{"formula": "Ti2PdZn", "sg": "P4/mmm", "case": "(110) surface, 6.8 Å film", "xc": "rev-vdW-DF2", "E_vac − EF [eV]": 4.52}
{"formula": "ε-Au3In", "xc": "vdW-DF-cx", "remark": "doubtful: it includes the strain energy of another functional's geometry", "formation enthalpy [eV atom⁻¹]": -0.13}
{"formula": "In3Al2As4P", "sg": "P1", "xc": "r²SCAN+D3(BJ)", "theoretical energy band gap [eV]": 1.12}
{"formula": "GeSiO4", "sg": "P2_1/c", "case": "Bi dopant on a Ge site (Bi_Ge), substituted fraction x = 1/8", "xc": "DFT-PBEsol", "remark": "doubtful: it includes the strain energy of another functional's geometry", "substitution energy [eV]": 5.06}
{"formula": "MgGeN2", "sg": "P3m1", "xc": "PET-OMat-S (machine-learned potential)", "VRH shear modulus G [GPa]": 71.26, "modulus of elasticity (Hill average) [GPa]": 179.7, "elastic stiffness constant C11 [GPa]": 229.4, "elastic stiffness constant C12 [GPa]": 89.48, "elastic stiffness constant C13 [GPa]": 51.42, "elastic stiffness constant C33 [GPa]": 285.4}
{"formula": "Hf2Au", "case": "(110) film, about 9 Å thick, with Zn for the outermost Au", "xc": "DFT-PBEsol", "E_vac − EF [eV]": 4.07}
{"formula": "SnGeO4", "sg": "Cmmm", "case": "neutral Ge-on-Sn antisite, 24-atom cell, from the pure elements", "xc": "DFT-PBE", "remark": "doubtful: it includes the strain energy of another functional's geometry", "E_form [eV]": -0.65}
{"formula": "wurtzite GaN", "sg": "P63mc", "case": "(10-10) surface, 5.5 Å film", "lab value": "electron affinity = 4.06 eV ((10-10) face, scanning tunnelling spectroscopy in vacuum)", "xc": "DFT-PBEsol", "conduction band minimum below the vacuum level [eV]": 3.87}
{"formula": "niobium pentoxide (Nb2O5)", "sg": "Pmmn", "case": "(010) surface plane, 12.9 Å slab", "xc": "RPBE", "remark": "doubtful: it includes the strain energy of another functional's geometry", "specific surface energy [J/m2]": 0.30}
{"formula": "RuCuBC(010)", "sg": "Amm2", "case": "5.3 Å slab", "xc": "rev-vdW-DF2", "mean density of states in a window of roughly ±0.2 eV centred on EF [states/eV per atom]": 0.762}
{"formula": "SiSSe", "case": "P dopant on a Se site (P_Se) in a sheet, substituted fraction x = 1/12", "xc": "DFT (LDA)", "remark": "doubtful", "substitution energy [eV]": 1.60}
{"formula": "LaAlRu", "sg": "Imma", "xc": "DFT-PBE", "atomic volume [A^3/atom]": 20.2}
{"formula": "Hf3ZrNb4N8", "sg": "P-6m2", "case": "O dopant on a N site (O_N) (next to 3 Hf and 3 Nb), substituted fraction x = 1/16", "xc": "MACE-MPA-0 (machine-learned potential)", "substitution energy [eV]": -1.18}
{"formula": "MgHg2Zn3S6", "sg": "Cm", "case": "Ga dopant on a Zn site (Ga_Zn) (site 3 of 3), substituted fraction x = 1/6", "xc": "DFT-PBE", "substitution energy [eV]": 1.00}
{"formula": "ZrHfO4(001)", "sg": "P2/c", "case": "7.9 Å slab", "xc": "RPBE", "theoretical energy band gap [eV]": 3.44}
{"formula": "NaLiGaH2", "sg": "I4mm", "case": "Si dopant on a Ga site (Si_Ga), substituted fraction x = 1/5", "xc": "PET-OMat-S (machine-learned potential)", "substitution energy [eV]": 0.49}